Task: estimate the PET-OMat-S (machine-learned potential) result for Na$_2$AlScTe$_4$ (P2/m).
Answer: volume 29 Å³ per atom

Task: estimate the LDA result for Pb$_4$SSe$_3$ (C2/m).
Answer: volume 26 Å³ per atom

Task: estimate the HSE06 result for Ca$_4$MnHgO$_6$ (C2/m).
Answer: volume 13 Å³ per atom

Task: estimate the r2SCAN result for CaPb$_4$TeSe$_4$ (I4/m).
Answer: volume 30 Å³ per atom

Task: estimate the r2SCAN result for KBa2BiO (C2/m).
Answer: volume 31 Å³ per atom

Task: estimate the PBEsol result for CoPbO6At (#149).
Answer: volume 14 Å³ per atom

Q: What does HSE06 give for fluorite-type HgF$_2$?
A: The volume is 14 Å³ per atom.
Experiment gives it a volume of 14.17 Å³/atom (diffraction).

Task: estimate the PBEsol result for Mg5PdIn2 (I4/mmm).
Answer: volume 20 Å³ per atom

Task: estimate the AM05 result for Sc$_2$PdAg (Fm$\bar{3}$m).
Answer: volume 18 Å³ per atom

Q: What does HSE06 give for CsKMg$_2$Sb$_2$ (P4mm)?
A: The volume is 35 Å³ per atom.

Task: estimate the SevenNet-l3i5 (machine-learned potential) result for Al2Te3 (Cc).
Answer: volume 33 Å³ per atom

Q: What does HSE06 give for InAlP2 (I-42d)?
A: The volume is 23 Å³ per atom.

Task: estimate the MACE-MPA-0 (machine-learned potential) result for Co$_3$Cu$_2$ (R$\bar{3}$m).
Answer: volume 11 Å³ per atom

Task: estimate the PET-OMat-S (machine-learned potential) result for Pt$_2$Ni$_5$Ga$_2$ (C2/m).
Answer: volume 13 Å³ per atom

Q: What does r2SCAN give for Ca$_3$N$_2$ (P$\bar{3}$m1)?
A: The volume is 17 Å³ per atom.

Task: estimate the HSE06 result for LaSi (Cmcm).
Answer: volume 26 Å³ per atom
In experiments on LaSi (Pnma), the volume is 25.16 Å³/atom (diffraction).

Task: estimate the MS-B86bl result for Ba2SrSnO (P4/mmm).
Answer: volume 32 Å³ per atom

Task: estimate the PBEsol result for BiNbO$_4$ (Cmc2$_1$).
Answer: volume 14 Å³ per atom
In the lab, BiNbO4 (P-1) shows a volume of 13.55 Å³/atom (diffraction).

Task: estimate the r²SCAN-L result for MgAl$_3$Sc$_2$Cd$_2$ (Immm).
Answer: volume 19 Å³ per atom

Task: estimate the PET-OMat-S (machine-learned potential) result for BaAuIn$_2$Si (Fmm2).
Answer: volume 26 Å³ per atom

Q: What does PET-OMat-S (machine-learned potential) give for MgSc3Fe2 (P4/mmm)?
A: The volume is 18 Å³ per atom.

Task: estimate the PET-OMat-S (machine-learned potential) result for TiPd2SiGe (I4mm).
Answer: volume 16 Å³ per atom

Task: estimate the PBEsol result for La$_2$Rh$_2$Ga (Cmce).
Answer: volume 21 Å³ per atom

Task: estimate the MACE-MPA-0 (machine-learned potential) result for Li$_3$TaO$_4$ (C2/m).
Answer: volume 10 Å³ per atom
In experiments on Li3TaO4 (C2/c), the volume is 9.43 Å³/atom (293 K, diffraction).